First-principles data

At the r2SCAN+U level, calcium vanadium molybdenum oxide (Ca16V15MoO48) (P-1) (remark: the magnetic order is undecided) shows a maximum local magnetic moment of 1.20 Bohr magnetons, a spontaneous magnetization of 0.12 T and an energetic preference for ferromagnetism over the lowest-lying alternative ordering of -3 meV per magnetic atom.
According to r²SCAN, CoZr7O16 (P1) has a maximum local magnetic moment of 0.75 Bohr magnetons and a spontaneous magnetization of 0.04 T.
At the r²SCAN level, Cs(NO3)2 (C2/c) (remark: the magnetic order is undecided) shows a maximum local magnetic moment of 0.12 Bohr magnetons and a spontaneous magnetization of 0.08 T.
At the r²SCAN level, lanthanum praseodymium cobalt antimonide (LaPr3Co8Sb8) (P4/mmm) (remark: 4f moments left out; the magnetic order is undecided) shows a maximum local magnetic moment of 1.09 Bohr magnetons, a spontaneous magnetization of 0.00 T, a magnitude of the spin polarisation of the Fermi-level density of states of 0.00 % and an energetic preference for ferromagnetism over the lowest-lying alternative ordering of -5 meV per magnetic atom.
At the r2SCAN+U+rVV10 level, lithium nickel oxide (LiNiO2) (C2/m) shows a maximum local magnetic moment of 0.97 Bohr magnetons, a spontaneous magnetization of 0.00 T and an energetic preference for ferromagnetism over the lowest-lying alternative ordering of -6.4 meV per magnetic atom.
At the r2SCAN+U level, Cu6Mn9O20 (P-1) shows a maximum local magnetic moment of 3.45 Bohr magnetons, a spontaneous magnetization of 0.93 T and an energetic preference for ferromagnetism over the lowest-lying alternative ordering of -11 meV per magnetic atom.
At the r²SCAN level, Co5Ga intermetallic (C2/m) shows a maximum local magnetic moment of 1.86 Bohr magnetons, a spontaneous magnetization of 1.46 T, a magnitude of the spin polarisation of the Fermi-level density of states of 57 % and an energetic preference for ferromagnetism over the lowest-lying alternative ordering of 62 meV per magnetic atom.
At the r²SCAN level, aluminum iridium oxide (Al2IrO6) (P4_2/mnm) shows a maximum local magnetic moment of 0.35 Bohr magnetons, a spontaneous magnetization of 0.00 T, a magnitude of the spin polarisation of the Fermi-level density of states of 0.00 % and an energetic preference for ferromagnetism over the lowest-lying alternative ordering of -14 meV per magnetic atom.
At the r²SCAN level, holmium rhodium oxide (Ho5Rh2O12) (C2/m) (remark: 4f moments left out; the magnetic order is undecided) shows a maximum local magnetic moment of 0.70 Bohr magnetons, a spontaneous magnetization of 0.14 T and an energetic preference for ferromagnetism over the lowest-lying alternative ordering of 1 meV per magnetic atom.
According to r2SCAN+rVV10, sodium manganese sulfide (Na2Mn2S3) (C2/c) has a maximum local magnetic moment of 4.05 Bohr magnetons, a spontaneous magnetization of 0.00 T and an energetic preference for ferromagnetism over the lowest-lying alternative ordering of -224 meV per magnetic atom.
According to r2SCAN+rVV10, Sr5Ga2Bi intermetallic (I4/mcm) has a maximum local magnetic moment of 0.09 Bohr magnetons, a spontaneous magnetization of 0.09 T and a magnitude of the spin polarisation of the Fermi-level density of states of 40 %.
At the HSE level, MgMn4O8 (P-1) shows a maximum local magnetic moment of 3.27 Bohr magnetons, a spontaneous magnetization of 0.00 T and an energetic preference for ferromagnetism over the lowest-lying alternative ordering of -34 meV per magnetic atom.
At the B3LYP level, barium lutetium tungsten oxide (Ba7LuW8O32) (I-4) (remark: the magnetic order is undecided) shows a maximum local magnetic moment of 0.15 Bohr magnetons and a spontaneous magnetization of 0.01 T.
According to PBE0, Zn4Sn3MoP16O48 (P1) (remark: the magnetic order is undecided) has a maximum local magnetic moment of 2.18 Bohr magnetons and a spontaneous magnetization of 0.04 T.
At the r²SCAN level, TaMnRu2 intermetallic (Fm-3m) shows a maximum local magnetic moment of 3.83 Bohr magnetons, a spontaneous magnetization of 0.00 T, a magnitude of the spin polarisation of the Fermi-level density of states of 0.00 % and an energetic preference for ferromagnetism over the lowest-lying alternative ordering of -6 meV per magnetic atom.
At the r²SCAN level, Ba2U2O7 (Imma) (remark: the magnetic order is undecided) shows a maximum local magnetic moment of 0.89 Bohr magnetons, a spontaneous magnetization of 0.00 T and an energetic preference for ferromagnetism over the lowest-lying alternative ordering of -3 meV per magnetic atom.
In experiments on Gd2C (R-3m), the saturation moment per atom is 5.2 μB (anti-CdCl2-type layered rhombohedral, single crystal, 2 K, vibrating sample magnetometry). At the r2SCAN+rVV10 level, Gd2C (R-3m) shows a maximum local magnetic moment of 7.09 Bohr magnetons, a spontaneous magnetization of 2.61 T, a magnitude of the spin polarisation of the Fermi-level density of states of 2 % and an energetic preference for ferromagnetism over the lowest-lying alternative ordering of 42 meV per magnetic atom.
At the r²SCAN level, VCuAl2 intermetallic (P4/mmm) shows a maximum local magnetic moment of 1.41 Bohr magnetons, a spontaneous magnetization of 0.00 T, a magnitude of the spin polarisation of the Fermi-level density of states of 0.00 % and an energetic preference for ferromagnetism over the lowest-lying alternative ordering of -50 meV per magnetic atom.
At the r²SCAN level, gadolinium ruthenium silicide (GdRu2Si) (Cmcm) (remark: the magnetic order is undecided) shows a maximum local magnetic moment of 7.07 Bohr magnetons, a spontaneous magnetization of 1.18 T, a magnitude of the spin polarisation of the Fermi-level density of states of 1 % and an energetic preference for ferromagnetism over the lowest-lying alternative ordering of 1 meV per magnetic atom.
According to r²SCAN, gadolinium iridium boride (GdIr2B2) (Fddd) has a maximum local magnetic moment of 7.10 Bohr magnetons, a spontaneous magnetization of 1.16 T, a magnitude of the spin polarisation of the Fermi-level density of states of 23 % and an energetic preference for ferromagnetism over the lowest-lying alternative ordering of 6 meV per magnetic atom.
At the r²SCAN level, ZrAuZn4 intermetallic (I-4m2) shows a maximum local magnetic moment of 0.47 Bohr magnetons, a spontaneous magnetization of 0.11 T, a magnitude of the spin polarisation of the Fermi-level density of states of 13 % and an energetic preference for ferromagnetism over the lowest-lying alternative ordering of 19 meV per magnetic atom.
According to r²SCAN, Ti2VRh5 intermetallic (Pbam) (remark: the magnetic order is undecided) has a maximum local magnetic moment of 0.10 Bohr magnetons, a spontaneous magnetization of 0.01 T, a magnitude of the spin polarisation of the Fermi-level density of states of 9 % and an energetic preference for ferromagnetism over the lowest-lying alternative ordering of 0.0 meV per magnetic atom.
At the r²SCAN level, Mg2Cr3SbS8 (R-3m) shows a maximum local magnetic moment of 2.75 Bohr magnetons, a spontaneous magnetization of 0.00 T and an energetic preference for ferromagnetism over the lowest-lying alternative ordering of -3 meV per magnetic atom.
According to r²SCAN, gadolinium indium oxide (Gd3InO6) (Ia-3) has a maximum local magnetic moment of 6.85 Bohr magnetons, a spontaneous magnetization of 0.00 T and an energetic preference for ferromagnetism over the lowest-lying alternative ordering of -5 meV per magnetic atom.
According to r²SCAN, titanium nickel arsenide (TiNi4As2) (P4_2/mnm) has a maximum local magnetic moment of 0.33 Bohr magnetons, a spontaneous magnetization of 0.10 T, a magnitude of the spin polarisation of the Fermi-level density of states of 6 % and an energetic preference for ferromagnetism over the lowest-lying alternative ordering of 5 meV per magnetic atom.
At the r2SCAN+rVV10 level, Ba3AlO5 (I4/mcm) shows a maximum local magnetic moment of 0.44 Bohr magnetons, a spontaneous magnetization of 0.08 T, a magnitude of the spin polarisation of the Fermi-level density of states of 100 % and an energetic preference for ferromagnetism over the lowest-lying alternative ordering of 42 meV per magnetic atom.
In experiments on FeGe (B20, P213), the saturation moment per atom is 0.5 μB (bulk, field-saturated helimagnet). In experiments on FeGe (P6/mmm), the ordered moment is 1.6 μB (single crystal, for Fe, 4.2 K, single-crystal neutron diffraction). At the r²SCAN level, iron germanide (FeGe) (Pnma) shows a maximum local magnetic moment of 2.28 Bohr magnetons, a spontaneous magnetization of 0.85 T, a magnitude of the spin polarisation of the Fermi-level density of states of 14 % and an energetic preference for ferromagnetism over the lowest-lying alternative ordering of 27 meV per magnetic atom.
At the r2SCAN+U+rVV10 level, Cu5O2(PO4)2 (P-1) shows a maximum local magnetic moment of 0.70 Bohr magnetons, a spontaneous magnetization of 0.00 T and an energetic preference for ferromagnetism over the lowest-lying alternative ordering of -14.7 meV per magnetic atom.
At the HSE level, NaFeAs2O7 (P2_1/c) shows a maximum local magnetic moment of 4.07 Bohr magnetons, a spontaneous magnetization of 0.00 T and an energetic preference for ferromagnetism over the lowest-lying alternative ordering of -14 meV per magnetic atom.
According to r2SCAN+rVV10, La10Sn3Bi3 (P-62m) has a maximum local magnetic moment of 0.42 Bohr magnetons, a spontaneous magnetization of 0.13 T, a magnitude of the spin polarisation of the Fermi-level density of states of 7 % and an energetic preference for ferromagnetism over the lowest-lying alternative ordering of 28 meV per magnetic atom.
According to r²SCAN, copper molybdenum oxide (CuMo2O7) (P2/c) has a maximum local magnetic moment of 0.70 Bohr magnetons, a spontaneous magnetization of 0.00 T and an energetic preference for ferromagnetism over the lowest-lying alternative ordering of -14 meV per magnetic atom.
According to HSE, NiGeTeO6 (P312) has a maximum local magnetic moment of 1.77 Bohr magnetons, a spontaneous magnetization of 0.00 T and an energetic preference for ferromagnetism over the lowest-lying alternative ordering of -5 meV per magnetic atom.